compound; symmetry; functional; remark; result; experiment
CdIn4Sb4S; R3m; r2SCAN+rVV10; -; V/N 32.9 Å³/atom; -
RbVO₂F₂; Amm2, No. 38; DFT-HSE06; -; calculated minimum vertical gap between the valence and conduction bands 4.50 eV; -
PbGa₂SiS₆; P1, No. 1; r2SCAN+rVV10; without LO-TO splitting; ω_max(Γ) 566 1/cm; -
KYOsH₆; F-43m, No. 216; DFT-r2SCAN; -; V/N 10.9 Å³/atom; -
Ge₂OF₂; C2/m, No. 12; r2SCAN+rVV10; -; "D_calc 4.19 g/cm³; formation energy with respect to competing phases 71 meV per atom; atomization energy per atom 4.38 eV atom⁻¹"; -
YCo₂Al₂C; P4/mmm, No. 123; DFT-r2SCAN; -; V/N 13.7 Å³/atom; -
TiCrH3; R3m; DFT-r2SCAN; -; net magnetic moment μ 0.00 μB/atom; -
KLiSiAs2; I-4m2; DFT-r2SCAN; -; net magnetic moment μ 0.00 μB/atom; -
Pa₂AsP; R-3m, No. 166; DFT-r2SCAN; -; "D_calc 10.20 g/cm³; formation energy with respect to competing phases -4 meV per atom; atomization energy per atom 6.09 eV atom⁻¹; DOS at the Fermi level 0.87 per eV per atom"; -
TlAuCl₄; C2/m, No. 12; r2SCAN+rVV10; -; "D_calc 5.43 g/cm³; atomization energy per atom 2.63 eV atom⁻¹"; -
Ca₄Pt₃; P4/mmm, No. 123; DFT-PBEsol; -; formation energy from the elements -0.75 eV atom⁻¹; -
K₃AuS; Pm-3m, No. 221; DFT-r2SCAN; -; "D_calc 2.71 g/cm³; formation energy with respect to competing phases 168 meV per atom; atomization energy per atom 2.51 eV atom⁻¹"; -
ZrNb₆Zn; P4mm, No. 99; DFT-r2SCAN; -; formation energy from the elements -0.04 eV atom⁻¹; -
Mg3V2Al18; Fd-3m; DFT-r2SCAN; -; calculated band-gap energy 0.00 eV; -
La3CuIn5; P-62m; DFT-PBEsol; -; V/N 25.9 Å³/atom; -
BaAuSi; P-6m2, No. 187; DFT-r2SCAN; -; net magnetic moment μ 0.00 μB/atom; -
Ca3BiBr3; Pm-3m; DD-r2SCANH with spin-orbit coupling; -; calculated band-gap energy 2.55 eV; -
K₂BeZnAs₂; Pmmn, No. 59; DFT-r2SCAN; -; high-frequency dielectric constant 6.83; -
BiO(HCO₂); P2₁/m, No. 11; r2SCAN+D4; -; formation energy from the elements -1.11 eV atom⁻¹; -
Pb3SnSe3I2; R3m; r2SCAN+rVV10; -; "m_h* along the heaviest direction 0.53 m₀; energy separation between the highest and second-highest valence bands at the VBM k-point 0.73 eV; smallest vertical gap to the next band up among states near the conduction band edge 0.70 eV; minimum energy spacing between the highest and second-highest valence bands near the band edge 0.52 eV; average in-plane m_h* 0.20 m₀"; -
MgPt2Sn2; P-4m2; DFT-PBEsol; -; formation energy from the elements -0.35 eV atom⁻¹; -
RbAlO2; I-42d; DFT-r2SCAN; -; V/N 15.5 Å³/atom; RbAlO2 (Fd-3m): volume 15.47 Å³/atom (diffraction)
PdSbSe; P2₁3, No. 198; DFT-r2SCAN; -; V/N 21.7 Å³/atom; volume 21.08 Å³/atom (diffraction)
AgTaO₃; P-1, No. 2; r2SCAN, of the electrons alone, at long wavelengths; -; "optical index n 2.267; refractive index anisotropy (Δn) 0.184"; -